Calculated properties

## ReSSe (P63mc)
PBE+D3(BJ) results
density of states within about 0.2 eV of the Fermi level: 0.731 states/eV per atom
shear modulus (Hill average): 33.41 GPa
Young's modulus (Hill average): 83.46 GPa
elastic constant C11: 141.9 GPa
elastic constant C12: 9.91 GPa
elastic constant C13: 36.92 GPa

## AsGaN4Sb2 (Pm), fixed AsGaAl2N4 cell
SCAN results
density of states within about 0.2 eV of the Fermi level: 0.265 states/eV per atom

## Ge2LaPd2 (I4/mmm), +3% strain along [100], no Poisson relaxation
PBEsol results
density of states within about 0.2 eV of the Fermi level: 0.568 states/eV per atom
energy relative to the unstrained cell: 8.405 meV/atom
uniaxial stress, positive in tension: 4.881 GPa

## CGaGeTa (P3m1)
PBEsol results
density of states within about 0.2 eV of the Fermi level: 0.417 states/eV per atom

## ordered Hf0.5Zr0.5N (P-6m2), +1% strain along [1-100], no Poisson relaxation
LAK results
density of states within about 0.2 eV of the Fermi level: 0.255 states/eV per atom
energy relative to the unstrained cell: 1.765 meV/atom
uniaxial stress, positive in tension: 4.932 GPa

## Fe3N (P6322), under biaxial strain of +2% in the (11-20) plane
PBEsol results
density of states within about 0.2 eV of the Fermi level: 0.865 states/eV per atom
spin polarisation near the Fermi level: -39.54 %
largest spin moment on one atom: 2.050 μB
mean in-plane stress, positive in tension: 6.800 GPa
experiment: unstrained Fe3N (P6322): ordered moment = 2 μB (powder, for Fe, SQUID magnetometry)

## MoO6Re (Amm2)
r2SCAN results
density of states within about 0.2 eV of the Fermi level: 0.175 states/eV per atom

## CoCu2Ni (P3m1), under biaxial strain of -1.6% in the (0001) plane
LDA results
density of states within about 0.2 eV of the Fermi level: 0.682 states/eV per atom
spin polarisation near the Fermi level: -33.76 %
largest spin moment on one atom: 1.532 μB

## NiSi4Ti (R-3m)
LDA results
density of states within about 0.2 eV of the Fermi level: 0.336 states/eV per atom

## MoSb (P-6m2)
r2SCAN results
density of states within about 0.2 eV of the Fermi level: 0.425 states/eV per atom
mean Fermi velocity: 5.687 10⁵ m/s

## CoCu2Ga (Fm-3m)
PBE results
density of states within about 0.2 eV of the Fermi level: 0.750 states/eV per atom
mean Fermi velocity: 3.827 10⁵ m/s
spin polarisation near the Fermi level: -36.31 %
largest spin moment on one atom: 0.658 μB

## FeB (Pnma)
PBE results
density of states within about 0.2 eV of the Fermi level: 0.749 states/eV per atom
spin polarisation near the Fermi level: -65.97 %
largest spin moment on one atom: 1.276 μB
experiment: ordered moment = 1.1 μB (for Fe, 4 K, magnetisation)

## AlPtW6 (Pm-3)
LDA results
density of states within about 0.2 eV of the Fermi level: 0.443 states/eV per atom

## ordered Ba0.5Ca0.5NbO3 (P4/mmm), shear strain of +5.4% between the [001] and [110] directions
r2SCAN results
density of states within about 0.2 eV of the Fermi level: 0.245 states/eV per atom
energy relative to the unstrained cell: 7.535 meV/atom
shear stress: 3.393 GPa

## IrLaP (I41md), (110) in-plane biaxial strain of -2.25%, no out-of-plane cell relaxation
SCAN results
density of states within about 0.2 eV of the Fermi level: 0.642 states/eV per atom

## antiperovskite InLa3N, under biaxial strain of +1.2% in the (001) plane
PBEsol results
density of states within about 0.2 eV of the Fermi level: 0.519 states/eV per atom
energy relative to the unstrained cell: 3.473 meV/atom
mean in-plane stress, positive in tension: 1.809 GPa

## CuIr2 (I4/mcm)
PBEsol results
density of states within about 0.2 eV of the Fermi level: 1.417 states/eV per atom
Drude plasma energy (mean over directions): 3.969 eV
Drude plasma energy (in the basal plane): 2.748 eV
Drude plasma energy (along c): 5.670 eV
resistivity times mean free path, ρλ (mean over directions): 8.296 10⁻¹⁶ Ω m²
resistivity times mean free path, ρλ (in the basal plane): 12.49 10⁻¹⁶ Ω m²

## TaAlF5 (Immm), +3% biaxial strain in the (001) plane
PBE+D3(BJ) results
density of states within about 0.2 eV of the Fermi level: 1.054 states/eV per atom
mean in-plane stress, positive in tension: 3.595 GPa

## ordered HfGa0.75Al0.25 (Pmmm)
rev-vdW-DF2 results
density of states within about 0.2 eV of the Fermi level: 0.701 states/eV per atom

## CMo3N3Ti (P3m1), under biaxial strain of -0.8% in the (0001) plane
PBEsol results
density of states within about 0.2 eV of the Fermi level: 0.296 states/eV per atom
energy relative to the unstrained cell: 3.050 meV/atom
mean in-plane stress, positive in tension: -6.153 GPa

## CHf2N3W2 (P-6m2)
PBEsol results
density of states within about 0.2 eV of the Fermi level: 0.447 states/eV per atom

## CHf3N3Zr (Pm)
rev-vdW-DF2 results
density of states within about 0.2 eV of the Fermi level: 0.263 states/eV per atom

## Hf3Cu4Ga2 (P-62m)
LDA results
density of states within about 0.2 eV of the Fermi level: 0.491 states/eV per atom

## Cu2NiZn (P4/mmm), (001) in-plane biaxial strain of +2%, no out-of-plane cell relaxation
RPBE results
density of states within about 0.2 eV of the Fermi level: 0.317 states/eV per atom
mean Fermi velocity: 5.959 10⁵ m/s
energy relative to the unstrained cell: 8.124 meV/atom
mean in-plane stress, positive in tension: 5.034 GPa